Simulation summary

gamma-indium monoselenide (space group R3m) by PET-OMat-S+D3(BJ) (machine-learned potential) -> shear modulus (Hill average) 14.82 GPa, Young's modulus (Hill average) 37.80 GPa, elastic constant C11 63.80 GPa, elastic constant C12 22.12 GPa, elastic constant C13 13.81 GPa, elastic constant C33 37.18 GPa; vs measured: C33 36 GPa
LiPtGa2 (space group Fm-3m) by PBEsol -> density 9.966 g/cm³, mean distance to the nearest neighbour 2.644 Å, lattice constant a 6.105 Å, mean distance from the Pt site to its 8 nearest neighbours 2.644 Å; vs measured: a = 6.055 Å (diffraction)
Ti$_7$C$_3$N$_4$ (space group R3m) by r²SCAN -> density of states within about 0.4 eV of the Fermi level 0.310 states/eV per atom
Ga$_5$As$_3$Sb$_2$ (space group R3m), +3.6% biaxial strain in the (11-20) plane by r²SCAN -> volume 26.6 Å³ per atom
HgZn$_3$Se$_2$Te$_2$ (space group Pmm2), +1% uniaxial strain along [100] by PBEsol -> electron effective mass 0.04 electron masses
NiHgF$_3$ (space group Pm$\bar{3}$m), spins ferromagnetic by LDA -> density of states within about 0.4 eV of the Fermi level 0.701 states/eV per atom, spin polarisation near the Fermi level -33.76 %, largest spin moment on one atom 1.581 μB
K$_2$Ge$_2$Br$_3$I$_3$ (space group Cm) by PBE+D3(BJ) -> computed smallest direct gap 0.636 eV
Ga$_3$AlO$_6$ (space group Cm) by WC -> electron effective mass 0.26 electron masses
Hg$_2$SSe (space group P3m1) by PET-OMAD-S (machine-learned potential) -> formation energy -0.19 eV per atom
zinc silicon nitride (space group R3m) by LDA -> lowest optical phonon at the zone centre (negative if imaginary) 163.7 cm⁻¹
TiMoN$_2$ (space group P$\bar{3}$m1), on the lattice of ZrMoN2 by LDA (remark: doubtful) -> density of states within about 0.2 eV of the Fermi level 0.312 states/eV per atom
GeGaSbTe$_4$, two-dimensional structure by PBE -> density of states within about 0.2 eV of the Fermi level 0.262 states/eV per atom